compound	symmetry	theory	remark	result	measured
2H-S2Ta	-	r2SCAN, from the Fermi surface	-	mean free-carrier plasma frequency ωpl 3.08 eV	plasma energy 2.98 eV (single crystal, in the basal plane, in-plane reflectivity)
Al2BO12P3	P1	r2SCAN meta-GGA	-	crystal density 2.44 g/cm^3; E_compound − E_competing phases 26 meV/atom; E_coh per atom 5.91 eV/atom	-
AsCe2NO	I-4m2	HSE06 hybrid DFT	-	calculated minimum direct energy gap 0.75 eV	-
F6SiTl2	Fm-3m	r2SCAN meta-GGA	-	heat of formation -2.87 eV/atom	-
GaInTe4Tl2	I-42m	r2SCAN+rVV10	-	calculated Eg 0.68 eV	GaInTe4Tl2 (alloy, I4/mcm): band gap 0.85 eV (thermal gap from resistivity and Hall carrier density)
Ca2F5H2Y	P3m1	r2SCAN meta-GGA	-	heat of formation -3.26 eV/atom	-
N2Nd2O2Ti	Cmce	r2SCAN meta-GGA	4f levels left out	calculated minimum direct energy gap 0.60 eV	-
Br2Ge3Se2	P21	the Wannier-Mott model (on r2SCAN's masses and permittivity)	-	Wannier-Mott exciton radius 26.1 Å; exciton binding energy Eb (Wannier–Mott model) 0.028 eV	-
TiP2S6	Fdd2	r2SCAN meta-GGA	-	average volume per atom 26.4 Å³/atom	volume 24.13 Å³/atom (diffraction)
Cl2HfTe	Immm	DFT (PBE)	-	crystal density 4.70 g/cm^3; E_compound − E_competing phases 238 meV/atom; E_coh per atom 4.16 eV/atom; DOS at the Fermi level 0.47 per eV per atom	-
TlMgCl3	Pnma	r2SCAN meta-GGA	-	optical dielectric constant 3.56	-
CdP2	Pna21	r2SCAN+rVV10 with independent particles and HSE06's gap, at 589 nm	-	birefringence Δn at 589 nm for a photon energy below the direct gap 0.111; refractive index n at 589 nm (below the direct band gap) 3.26	-
Ca2CoPaO6	R-3	r2SCAN+U	-	net magnetization 0.00 μB/atom	-
Na2O5Ti2	C2/m	a symmetry test for polarity (on r2SCAN's structure)	-	intrinsic coercive electric field Ec 0.0 MV/cm	-
O3PbSr	R-3	HSE06 hybrid DFT	-	heat of formation -1.70 eV/atom	O3PbSr (Pnma): formation enthalpy -949.4 kJ/mol (powder, 298.15 K, isoperibol solution calorimetry in 6M HCl)
AsGeI3Te4	P3m1	r2SCAN+D4	-	heat of formation -0.10 eV/atom	-